Simulation summary

SrPdO3 (P6_322) / SevenNet-l3i5 (machine-learned potential) / lowest optical phonon at the zone centre (negative if imaginary): 45.15 cm⁻¹
CdPtSn2O6 (Cmmm), -0.75% axial strain in the [001] direction / MACE-MPA-0 (machine-learned potential) (remark: without LO-TO splitting) / top optical phonon: 628 cm-1
Cu2CdGeSe2Te2 (Fmm2) / PBEsol / volume: 25.2 Å³/atom
MgV2I6 (C2/m) / optPBE-vdW / mean electron mass: 1.36 m_e
TaS4 (P4/mcc) / r2SCAN / density of states within about 0.2 eV of the Fermi level: 0.222 states/eV per atom / shear modulus (Hill average): 58.43 GPa / Young's modulus (Hill average): 140.4 GPa / elastic constant C11: 180.9 GPa / elastic constant C12: 39.83 GPa / elastic constant C13: 18.77 GPa
GaIn4BAs6 (Cm) / r2SCAN / mean distance from In to its 4 nearest neighbours: 2.617 Å
Pt6AgSb (Fm-3m), in the Pt6CuSb lattice / HSE06 (remark: without LO-TO splitting) / top optical phonon: 216 cm-1
SrRuTeO6 (P312), at 20 GPa / r2SCAN / volume: 12.1 Å³/atom
C15 TaCr2 / PET-OMAD-S (machine-learned potential) / volume: 13.4 Å³/atom; vs experiment: TaCr2 (P63/mmc): volume 14.11 Å³/atom (diffraction)
Ti2Au (I4/mmm) / r2SCAN / energy of formation: -0.39 eV/atom
Na2TlInBr4 (P2/m), +1.5% axial strain in the [100] direction / PBEsol / lowest optical phonon at the zone centre (negative if imaginary): 29.16 cm⁻¹
Cs2GeS3 (C2/m) / PBEsol / transverse speed of sound in a polycrystal: 1.325 km/s / elastic Debye temperature: 137.3 K
Ti4NiCu (P4/mmm) / PBEsol / bulk modulus: 145 GPa
Au2In (Fd-3m) / r2SCAN / volume: 20.3 Å³/atom
Cd2SnSiAs4 (I-42m), +2.4% axial strain in the [100] direction / MACE-MPA-0 (machine-learned potential) / energy relative to the unstrained cell: 1.506 meV/atom / uniaxial stress, positive in tension: 0.765 GPa
BiGaO3 (Cm), at a pressure of 12 GPa / LDA (remark: doubtful: the cell may not be fully relaxed) / mean electronic relative permittivity: 6.013
Cd5S2Se2Te (R3m) / PET-OMat-S+D3(BJ) (machine-learned potential) / volume: 28.4 Å³/atom
LaPtPdAu (Pmmm) / PET-OMAD-S (machine-learned potential) / lowest optical phonon at the zone centre (negative if imaginary): 71.43 cm⁻¹
Pt2Au (Immm) / PET-OMat-S (machine-learned potential) / volume: 16.3 Å³/atom
RhPdZnAl (P4mm), on the lattice of RhPdZnGa / PBEsol / density of states within about 0.2 eV of the Fermi level: 0.300 states/eV per atom / mean Fermi velocity: 6.010 10⁵ m/s / Drude plasma energy (mean over directions): 5.303 eV / Drude plasma energy (in the basal plane): 5.685 eV / Drude plasma energy (along c): 4.444 eV / resistivity times mean free path, ρλ (mean over directions): 13.84 10⁻¹⁶ Ω m²
Pb2HgSSe2 (P3m1) / HISS+SOC (remark: doubtful) / mean electron mass: 0.20 m_e
rutile vanadium(IV) oxide (P4_2/mnm), at a pressure of 5 GPa / HSE12s / largest spin moment on one atom: 0.879 μB
InGaTe (P3m1), -2% uniaxial strain along [0001] / vdW-DF3-opt2 / density of states within about 0.2 eV of the Fermi level: 0.238 states/eV per atom / mean Fermi velocity: 6.830 10⁵ m/s
Hf4Fe (I4/m), at 6 GPa / PBEsol (remark: without LO-TO splitting) / top optical phonon: 186 cm-1